{"formula": "In4AlPAs4", "sg": "Cm", "xc": "r2SCAN", "a [Å]": 14.02, "lattice parameter b [Å]": 4.217, "cell parameter along the c axis [Å]": 10.36, "density ρ [g/cm^3]": 5.093, "mean nearest-neighbour distance [Å]": 2.547, "β (conventional cell) [deg]": 119.5}
{"formula": "Ge5Si3", "sg": "P3m1", "xc": "PBEsol", "a [Å]": 3.932, "cell parameter along the c axis [Å]": 12.89, "density ρ [g/cm^3]": 4.304, "mean nearest-neighbour distance [Å]": 2.400}
{"formula": "orthorhombic bismuth sulfide", "expt.": "a = 11.345, b = 3.994, c = 11.193 Å (diffraction, on the paper's own axes), density = 6.82 g/cm³", "xc": "r²SCAN+D3(BJ)", "a [Å]": 11.35, "lattice parameter b [Å]": 3.982, "cell parameter along the c axis [Å]": 11.07, "density ρ [g/cm^3]": 6.824, "mean nearest-neighbour distance [Å]": 2.654, "d_min(S–first shell) [Å]": 2.607}
{"formula": "zinc germanium nitride (ZnGeN2)", "sg": "P-6m2", "case": "under 6 GPa pressure", "xc": "PBE+D3(BJ)", "a [Å]": 3.220, "cell parameter along the c axis [Å]": 5.370, "density ρ [g/cm^3]": 5.718, "mean nearest-neighbour distance [Å]": 1.859, "d_min(N–first shell) [Å]": 1.859, "longest N–neighbour distance in the first coordination sphere [Å]": 1.859}
{"formula": "Mn2NiF6", "sg": "P42/mnm", "xc": "PBE+U", "a [Å]": 4.881, "cell parameter along the c axis [Å]": 9.774}
{"formula": "GeSi3", "sg": "P3m1", "case": "-2.4% biaxial strain in the (0001) plane", "xc": "PBEsol", "a [Å]": 3.769, "cell parameter along the c axis [Å]": 6.434, "density ρ [g/cm^3]": 3.291, "mean nearest-neighbour distance [Å]": 2.333, "d_min(Si–first shell) [Å]": 2.323, "longest Si–neighbour distance in the first coordination sphere [Å]": 2.398}
{"formula": "Pt2TaSi", "sg": "Pmc21", "case": "uniaxially strained by +0.75% along [001]", "xc": "PBE", "a [Å]": 4.506, "lattice parameter b [Å]": 5.033, "cell parameter along the c axis [Å]": 5.649, "density ρ [g/cm^3]": 15.53, "mean nearest-neighbour distance [Å]": 2.528, "d_min(Pt–first shell) [Å]": 2.457}
{"formula": "Tm2La5Ni2Cd", "sg": "P4/mbm", "xc": "PBE", "a [Å]": 12.31, "cell parameter along the c axis [Å]": 3.858}
{"formula": "Ga2Al2P3As", "sg": "Amm2", "xc": "PBEsol", "a [Å]": 3.898, "lattice parameter b [Å]": 7.793, "cell parameter along the c axis [Å]": 11.01, "density ρ [g/cm^3]": 3.588, "mean nearest-neighbour distance [Å]": 2.373}
{"formula": "Na3Li3CdBr8", "sg": "C2/m", "case": "-0.75% biaxial strain in the (100) plane", "xc": "PBEsol", "a [Å]": 11.38, "lattice parameter b [Å]": 11.31, "cell parameter along the c axis [Å]": 7.915, "density ρ [g/cm^3]": 3.815, "mean nearest-neighbour distance [Å]": 2.784, "d_min(Li–first shell) [Å]": 2.741}
{"formula": "KCuVN2", "sg": "P-4m2", "xc": "PBEsol", "a [Å]": 3.491, "cell parameter along the c axis [Å]": 6.144, "density ρ [g/cm^3]": 4.028, "mean nearest-neighbour distance [Å]": 2.133, "d_min(N–first shell) [Å]": 1.975, "longest N–neighbour distance in the first coordination sphere [Å]": 1.975}
{"formula": "SbVAs2F2", "sg": "P-6m2", "case": "biaxially strained by -3% in the (0001) plane", "xc": "PBE+D3(BJ)", "a [Å]": 2.909, "cell parameter along the c axis [Å]": 12.90, "density ρ [g/cm^3]": 6.330, "mean nearest-neighbour distance [Å]": 2.502, "d_min(F–first shell) [Å]": 2.411, "longest F–neighbour distance in the first coordination sphere [Å]": 2.411}
{"formula": "InGa2N3", "sg": "Cm", "case": "biaxially strained by -1% in the (100) plane", "xc": "PBE", "a [Å]": 12.35, "lattice parameter b [Å]": 3.295, "cell parameter along the c axis [Å]": 7.905, "density ρ [g/cm^3]": 6.324, "mean nearest-neighbour distance [Å]": 1.991, "d_min(N–first shell) [Å]": 1.938}
{"formula": "ordered Al0.5Ga0.5P", "sg": "P-4m2", "xc": "PBE", "a [Å]": 3.897, "cell parameter along the c axis [Å]": 5.502, "density ρ [g/cm^3]": 3.153, "mean nearest-neighbour distance [Å]": 2.383, "d_min(Al–first shell) [Å]": 2.381, "longest Al–neighbour distance in the first coordination sphere [Å]": 2.381}
{"formula": "barium titanate (BaTiO3)", "sg": "Amm2", "case": "uniaxially strained by -1.5% along [001]", "expt.": "BaTiO3 (Amm2): a = 3.99, b = 5.669, c = 5.682 Å (diffraction, on the paper's own axes); unstrained BaTiO3 (tetragonal, P4mm): density = 6000 kg/m³", "xc": "PBEsol", "a [Å]": 3.983, "lattice parameter b [Å]": 5.677, "cell parameter along the c axis [Å]": 5.621, "density ρ [g/cm^3]": 6.093, "mean nearest-neighbour distance [Å]": 2.076, "d_min(O–first shell) [Å]": 1.879}
{"formula": "samarium barium copper oxide (Ba2SmCu3O7)", "sg": "Pmmm", "case": "biaxially strained by +1.2% in the (001) plane", "expt.": "Ba2SmCu3O7 (Pmmm): a = 3.85, b = 3.906, c = 11.734 Å (diffraction, on the paper's own axes)", "xc": "PBEsol", "a [Å]": 3.849, "lattice parameter b [Å]": 3.922, "cell parameter along the c axis [Å]": 11.41, "density ρ [g/cm^3]": 7.013, "mean nearest-neighbour distance [Å]": 2.089, "d_min(Ba–first shell) [Å]": 2.755}
{"formula": "LN-type zinc metastannate", "expt.": "a = 5.262, c = 14.003 Å (powder)", "xc": "r2SCAN", "a [Å]": 5.280, "cell parameter along the c axis [Å]": 14.04, "density ρ [g/cm^3]": 6.821, "mean nearest-neighbour distance [Å]": 2.007}
{"formula": "ordered Sn0.25Si0.75C", "sg": "Amm2", "xc": "PBEsol", "a [Å]": 3.199, "lattice parameter b [Å]": 6.418, "cell parameter along the c axis [Å]": 9.074, "density ρ [g/cm^3]": 4.474, "mean nearest-neighbour distance [Å]": 1.915, "d_min(Sn–first shell) [Å]": 2.073}
{"formula": "TaWMo2Se8", "sg": "Cm", "case": "uniaxially strained by +0.75% along [001]", "xc": "PBE+D3(BJ)", "a [Å]": 25.88, "lattice parameter b [Å]": 3.313, "cell parameter along the c axis [Å]": 5.796, "density ρ [g/cm^3]": 8.149, "mean nearest-neighbour distance [Å]": 2.543, "d_min(Mo–first shell) [Å]": 2.536}
{"formula": "WAsI", "sg": "P-6m2", "case": "under 4 GPa pressure", "xc": "PBE+D3(BJ)", "a [Å]": 3.304, "cell parameter along the c axis [Å]": 12.54, "density ρ [g/cm^3]": 10.80, "mean nearest-neighbour distance [Å]": 2.656, "d_min(I–first shell) [Å]": 2.775, "longest I–neighbour distance in the first coordination sphere [Å]": 2.775}
{"formula": "MoN", "sg": "P63/mmc", "case": "+0.8% biaxial strain in the (0001) plane", "expt.": "unstrained MoN (hexagonal): density = 9.2 g/cm³ (298 K)", "xc": "PBE", "a [Å]": 2.881, "cell parameter along the c axis [Å]": 11.34, "density ρ [g/cm^3]": 8.960, "mean nearest-neighbour distance [Å]": 2.170, "d_min(N–first shell) [Å]": 2.155, "longest N–neighbour distance in the first coordination sphere [Å]": 2.216}
{"formula": "GaAl4As5", "sg": "R3m", "case": "+1% biaxial strain in the (11-20) plane", "xc": "PBEsol", "a [Å]": 4.040, "cell parameter along the c axis [Å]": 49.65, "density ρ [g/cm^3]": 3.953, "mean nearest-neighbour distance [Å]": 2.465, "d_min(As–first shell) [Å]": 2.463, "longest As–neighbour distance in the first coordination sphere [Å]": 2.479}
{"formula": "Ru4IrNi3", "sg": "Fmm2", "case": "-2% biaxial strain in the (010) plane", "xc": "PBEsol", "a [Å]": 5.159, "lattice parameter b [Å]": 8.413, "cell parameter along the c axis [Å]": 8.965, "density ρ [g/cm^3]": 13.19, "mean nearest-neighbour distance [Å]": 2.552, "d_min(Ir–first shell) [Å]": 2.570}
{"formula": "Cd3SeTe2", "sg": "Cm", "case": "uniaxially strained by -0.5% along [001]", "xc": "PBEsol", "a [Å]": 14.92, "lattice parameter b [Å]": 4.515, "cell parameter along the c axis [Å]": 12.61, "density ρ [g/cm^3]": 5.793, "mean nearest-neighbour distance [Å]": 2.723, "d_min(Se–first shell) [Å]": 2.641}